Calculated properties

Experimentally, unstrained LiInO2 (tetragonal, I41/amd) has a band gap of 4.0 eV (powder, UV-vis diffuse reflectance). At the HSE06@PBE level, alpha-LiFeO2-type lithium indate (biaxially strained by -2.4% in the (001) plane) shows a calculated band gap of 3.25 eV.